Computed values

WVO4 in P2/m was studied in GGA-PBE, where its mean atomic volume equals 10.8 Å³/atom.
Ge3Br2I4 in P-3m1 (-1% biaxial strain in the (0001) plane) was studied in rev-vdW-DF2, where its mean atomic volume equals 33.3 Å³/atom.
Se in C2/m, monoclinic was studied in optB88-vdW, where its mean atomic volume equals 24.5 Å³/atom. As measured, Se (P21/c) has a volume of 29.81 Å³/atom (299 K, diffraction).
ordered Mn$_2$In$_{0.5}$Al$_{0.5}$B$_2$ in Cmmm, orthorhombic (AFM, alternating (100) planes) was studied in GGA-PBEsol, where its mean atomic volume equals 9.6 Å³/atom.
ordered Sn$_{0.25}$Ge$_{0.25}$Si$_{0.5}$O$_2$ in Pmmm, orthorhombic (+1.5% axial strain in the [010] direction) was studied in rigid-ion Morse (force field), where its mean atomic volume equals 9.5 Å³/atom.
Within GGA-PBE, ZnSnO$_2$ in Pm, monoclinic is found to have a mean atomic volume of 15.7 Å³/atom.
Within DFT-LDA, A15 Ti3Ir in Pm-3n is found to have a mean atomic volume of 14.8 Å³/atom. Experimentally, it has a volume of 15.64 Å³/atom (diffraction).
Within r²SCAN, Mo in Im-3m is found to have a mean atomic volume of 15.7 Å³/atom. Experiment gives it a volume of 15.59 Å³/atom (diffraction).
WSn$_2$ in P6$_2$22, hexagonal was studied in PET-OMAD-S (machine-learned potential), where its mean atomic volume equals 19.1 Å³/atom.
Rb3K3Au2O2 in P-4m2 was studied in SevenNet-0 (machine-learned potential), where its mean atomic volume equals 32.9 Å³/atom.
Within GGA-PBEsol, A15 V$_3$Al is found to have a mean atomic volume of 13.4 Å³/atom.
ordered Ta$_{0.5}$Nb$_{0.5}$C in P4/mmm, tetragonal ((110)-plane biaxial strain: +0.75%) was studied in SevenNet-l3i5 (machine-learned potential), where its mean atomic volume equals 11.5 Å³/atom.
Within PBEsol+D3(BJ), ordered Mg$_{0.5}$Zn$_{0.5}$Cl$_2$ in Cmmm, orthorhombic is found to have a mean atomic volume of 20.3 Å³/atom.
Within GGA-PBE, Pb$_6$S$_5$Se in C2/m, monoclinic is found to have a mean atomic volume of 27.4 Å³/atom.
perovskite SrTaNO$_2$ in I4/mcm, tetragonal ((001)-plane biaxial strain: -1.2%) was studied in PET-MAD-S 1.6 (machine-learned potential), where its mean atomic volume equals 12.7 Å³/atom.
Within PET-OMAD-S+D3(BJ) (machine-learned potential), 4H-SiC in P6$_3$mc, hexagonal ((0001)-plane biaxial strain: -2.4%) is found to have a mean atomic volume of 9.7 Å³/atom. In experiments on unstrained SiC (24-layer polytype, R3m), the volume is 10.37 Å³/atom (diffraction).
MoAl$_2$ in I4$_1$/amd, tetragonal was studied in PET-OMAD-S (machine-learned potential), where its mean atomic volume equals 14.8 Å³/atom.
GaSb in Immm, orthorhombic was studied in PET-MAD-S 1.6 (machine-learned potential), where its mean atomic volume equals 23.3 Å³/atom.
Within GGA-PBEsol, Cs$_2$LiIrC$_6$N$_6$ in Fm-3m, cubic ((001)-plane biaxial strain: +2.4%) is found to have a mean atomic volume of 19.7 Å³/atom. In the lab, unstrained Cs2LiIrC6N6 (Fm-3m) shows a volume of 19.25 Å³/atom (diffraction).
Within r2SCAN+D3(BJ)-ATM+SOC, Bi2Te3 in R-3m is found to have a mean atomic volume of 35.0 Å³/atom. Experimentally, Bi2Te3 (R-3m) has a volume of 33.87 Å³/atom (diffraction).
Within DFT-LDA, GeInSbSe4 in I-4m2 is found to have a mean atomic volume of 24.2 Å³/atom.
TiSi3O8 in C2 was studied in GGA-PBEsol, where its mean atomic volume equals 17.2 Å³/atom.
Within r²SCAN, Si$_3$GeSn$_2$ in Imm2, orthorhombic (-1.6% axial strain in the [001] direction) is found to have a mean atomic volume of 24.8 Å³/atom.
Within GGA-PBEsol, BiMn$_2$SbO$_6$ in R3, rhombohedral (NM calculation) is found to have a mean atomic volume of 10.9 Å³/atom.
Within MACE-MPA-0+D3(BJ) (machine-learned potential), trigonal Te in P3$_1$21, trigonal (+2% axial strain in the [11-20] direction) (remark: doubtful: it relaxed to a cell whose proportions differ from the given one's by over 8%) is found to have a mean atomic volume of 30.9 Å³/atom. When unstrained Te (P3221) is measured, the volume is 33.77 Å³/atom (diffraction).
Ca$_2$TiSiO$_6$ in P4/mmm, tetragonal (+1% axial strain in the [110] direction) was studied in SevenNet-l3i5+D3(BJ) (machine-learned potential), where its mean atomic volume equals 10.5 Å³/atom. As measured, unstrained Ca2TiSiO6 (Fm-3m) has a volume of 10.17 Å³/atom (diffraction).
ordered ZnS$_{0.6}$Se$_{0.4}$ in R3m, rhombohedral (+1.2% axial strain in the [1-100] direction) was studied in Stillinger-Weber (force field), where its mean atomic volume equals 21.1 Å³/atom.
Within GGA-PBEsol, InGaS$_3$ in R32, rhombohedral is found to have a mean atomic volume of 19.9 Å³/atom.
Within GGA-PBEsol, ordered GaP$_{0.5}$As$_{0.5}$ in P-4m2, tetragonal is found to have a mean atomic volume of 21.3 Å³/atom.
Within GGA-PBEsol, Cu$_5$Ge$_2$ in R-3m, rhombohedral is found to have a mean atomic volume of 13.3 Å³/atom.
Within PBE+U, CdFeCr$_2$O$_6$ in Pmc2$_1$, orthorhombic is found to have a mean atomic volume of 10.6 Å³/atom.
InAl$_2$As$_3$ in C222, orthorhombic (+1.6% axial strain in the [010] direction) was studied in GGA-PBEsol, where its mean atomic volume equals 24.6 Å³/atom.